* tetragonal PuNTe in P4/nmm, (001)-plane biaxial strain: +1%: HSE12 maximum site-projected spin moment 3.669 Bohr magnetons
* monoclinic TiV<sub>3</sub>SSe<sub>7</sub> in Pm: HSE06+D3(BJ) maximum site-projected spin moment 1.310 Bohr magnetons
* layered lithium chromium oxide in R-3m, AFM, alternating (0001) planes: PBE0 maximum site-projected spin moment 2.891 Bohr magnetons; vs lab value: LiCrO2 (R-3m): ordered moment = 2.68 μB (for Cr, give or take 0.13)
* MnCO3 in P2/c, spins parallel: r2SCAN maximum site-projected spin moment 4.576 Bohr magnetons; vs lab value: MnCO3 (calcite, R-3c): ordered moment = 5 μB (for Mn)
* triclinic C<sub>14</sub>H<sub>8</sub>Fe<sub>2</sub>N<sub>6</sub>O<sub>4</sub>S<sub>4</sub> in P-1, under 8 GPa pressure: r2SCAN+SOC maximum site-projected spin moment 2.608 Bohr magnetons, maximum magnitude of the site-projected orbital moment 0.019 Bohr magnetons
* tetragonal LaNiNb<sub>2</sub>O<sub>7</sub>Cl in P4/mmm: r2SCAN-L maximum site-projected spin moment 1.655 Bohr magnetons
* tetragonal Rb<sub>2</sub>FeBr<sub>5</sub> in I4mm: PBEsol (remark: not the ground state) maximum site-projected spin moment 3.698 Bohr magnetons
* tetragonal TiOF (titanium(III) oxyfluoride) in P4<sub>1</sub>2<sub>1</sub>2: HSE03 maximum site-projected spin moment 0.752 Bohr magnetons
* trigonal BaSrCo<sub>4</sub>O<sub>8</sub> in P-3, under uniaxial strain of +3% in the [0001] direction, other dimensions fixed: BLYP maximum site-projected spin moment 2.161 Bohr magnetons
* tetragonal TaRhNiZn in I-4m2, same cell size and shape as TaRhPtZn: OFR2 maximum site-projected spin moment 0.000 Bohr magnetons
* CrMn2I6 in C2/m, -0.5% biaxial strain in the (001) plane: HSE06 maximum site-projected spin moment 4.540 Bohr magnetons
* Ba3SrFe2O9 in P-3m1: r2SCAN+SOC maximum site-projected spin moment 2.470 Bohr magnetons, maximum magnitude of the site-projected orbital moment 0.003 Bohr magnetons
* trigonal MnSe (manganese(II) selenide) in P-3m1, (0001)-plane biaxial strain: +2%: rev-vdW-DF2 (remark: doubtful: it relaxed to a cell whose proportions differ from the given one's by over 8%) maximum site-projected spin moment 3.754 Bohr magnetons, optical transition energy (median) 3.075 eV, E<sub>strain</sub> 4.119 meV atom⁻¹, mean biaxial stress (tension positive) 1.497 GPa
* monoclinic H<sub>4</sub>CrO<sub>2</sub>Cl<sub>2</sub> in C2/m, magnetic ordering: UUD: PBEsol maximum site-projected spin moment 3.605 Bohr magnetons, total energy with respect to the solution started from parallel spins -14.13 meV per Cr atom
* tetragonal Co<sub>3</sub>Ni<sub>9</sub>O<sub>16</sub> in P-4m2: PBE+U maximum site-projected spin moment 3.060 Bohr magnetons
* monoclinic Sr<sub>2</sub>CrNbO<sub>6</sub> in C2/m, AFM, alternating (001) planes: HSE06 maximum site-projected spin moment 2.773 Bohr magnetons
* Ba3NiN2O in P4/mmm: r2SCAN+SOC maximum site-projected spin moment 1.024 Bohr magnetons, maximum magnitude of the site-projected orbital moment 0.018 Bohr magnetons
* trigonal Re<sub>2</sub>Pt<sub>2</sub>Se<sub>5</sub>Te<sub>3</sub> in P3m1: HSE06 (remark: doubtful) maximum site-projected spin moment 2.328 Bohr magnetons
* K2MnSe2 in Ibam: LDA (remark: not the ground state) maximum site-projected spin moment 4.313 Bohr magnetons
* tetragonal MnS (manganese(II) sulfide) in P4<sub>2</sub>/mnm: r2SCANh maximum site-projected spin moment 4.216 Bohr magnetons; vs lab value: MnS (α, Fm-3m): ordered moment = 5 μB (for Mn, 4.2 K)
* BaTaIrO6 in P312: LDA maximum site-projected spin moment 1.027 Bohr magnetons
* tetragonal EuFCl in P4/nmm, [001] axis strained uniaxially by +2%: PBEsol+D3(BJ) maximum site-projected spin moment 6.994 Bohr magnetons
* Ni3Ga4O6F6 in I-43m: r2SCAN maximum site-projected spin moment 1.750 Bohr magnetons
* trigonal CeZrSbO<sub>6</sub> in P312: HSE06 maximum site-projected spin moment 0.980 Bohr magnetons